DFT results

At the GW (G₀W₀@r2SCAN) level, inverse perovskite Ba$_{3}$GeO (Pnma) (start: r²SCAN) shows a calculated band gap of 0.77 eV. Experimentally, it has a band gap of 0.58 eV (orthorhombic inverse perovskite, ceramic, 300 K, diffuse reflectance). At the r2SCAN+rVV10 level, the (011) Sc$_{4}$GeS$_{2}$ surface (Cmcm) shows a work function of 2.89 eV. According to r2SCAN, olivine-type Ca$_{2}$SiS$_{4}$ has a magnetic moment of 0.00 μB per atom. At the r2SCAN level, InCdAu$_{5}$PdNi (P1) shows a bulk modulus of 140 GPa. At the r2SCAN+U level, TiGdSiO$_{5}$ (Pbam) shows a density of 5.90 g/cm³ and an energy above competing phases of 80 meV/atom. At the r2SCAN level, the (112) Al$_{2}$Ni$_{4}$FeTi surface (P4/mmm) (remark: on (112), N next to Ti, H to Ni and Ti) shows a barrier to splitting adsorbed NH3 in r2SCAN of 0.89 eV and a transition-state energy for splitting NH3 in r2SCAN of -0.49 eV. At the r2SCAN level, GaTiFe$_{2}$ (Fm$\bar{3}$m) shows a formation energy of -0.19 eV per atom. According to the study of a defect in HSE06 (with r2SCAN's lattice and size correction), substitutional potassium on the barium site in PbBaSe$_{2}$ (C2/c) has a defect's donor level by HSE06, below the conduction-band bottom of 2.06 eV, a defect's acceptor level by HSE06, above the valence-band top of 0.18 eV and a defect's deepest level by HSE06, from the nearer band edge of 0.18 eV. According to r2SCAN, PdO$_{2}$ (P6$_{3}$mc) has a shear modulus of 41 GPa and a Young's modulus of 100 GPa. At the r2SCAN+rVV10 level, Ba2PtO3 (Immm) shows a volume of 17.4 Å³ per atom. At the PBEsol level, Sn$_{4}$Y$_{18}$Rb$_{3}$Se$_{17}$ (C2/m) shows a shear modulus of 34 GPa and a Young's modulus of 86 GPa. According to r2SCAN, Cd$_{3}$Zr$_{8}$Mg$_{2}$Na$_{3}$N$_{4}$ (P$\bar{6}$m2) has a volume of 20.0 Å³ per atom.